Computed values

compound; space group; system; theory; remark; result; measured
NaMg₂AlS₄; #121; Si atom occupying an Al lattice site, 1 in every 8 substituted; DFT (PBEsol); -; substitution energy 2.95 eV; -
WSnS₄; #8; isolated sheet, layer count 1; HSE06 hybrid DFT; -; work function 6.17 eV; -
Ir3NiSi2; P-4m2; neutral Ni vacancy, 24-atom cell, from the pure elements; HSE06 hybrid DFT; doubtful: it includes the strain energy of another functional's geometry; formation energy 1.87 eV; -
BN; #187; Au atom occupying a B lattice site (site 1 of 2), Au doping level: 12.5%; DSH; -; "computed widest gap near the Fermi level 1.778 eV; computed gap between filled and empty levels 0.000 eV"; undoped BN (P-6m2): optical gap 6.04 eV (deep-UV cryogenic micro-photoluminescence of the exciton)
Sr2ScTaO6; C2/m; Re substituting for Ta, 1 in 4; r2SCAN meta-GGA; -; net spin moment of the cell 2 μB; -
MoW₃Cr₉; #160; -; PET-OMat-S (machine-learned potential); -; "transverse speed of sound in a polycrystal 2.531 km/s; elastic Debye temperature 360.4 K"; -
(0001)-oriented ilmenite-type CoTiO₃ surface; -; 18.4 Å thick film; DFT (PBEsol); -; surface energy 0.91 J/m²; -
SrInAlGe₂; #156; -; HISS; -; density of states within about 0.4 eV of the Fermi level 0.064 states/eV per atom; -
3R-AgGaO₂; -; W atom occupying a Ga lattice site, 1 in every 7 substituted; PBEsol+SOC; doubtful: the moment doesn't fit the electron count, so bands are partly filled on this k-mesh; "net spin moment of the cell 2.1 μB; largest spin moment on one atom 1.421 μB; largest orbital moment on one atom, in size 0.364 μB"; -
BiVO4; Pnna; Mo substituting for V, 1 in 8; r2SCAN+D3(BJ); -; "computed widest gap near the Fermi level 2.084 eV; computed gap between filled and empty levels 0.219 eV"; -
Ga₂Se₃; #12; isolated sheet, 2 monolayers; r2SCAN meta-GGA; -; ionization energy 5.47 eV; -
(101̄0)-oriented Zr₂NiP₂ surface; #194; 9.7 Å thick film; HSE06 hybrid DFT; -; work function 3.76 eV; -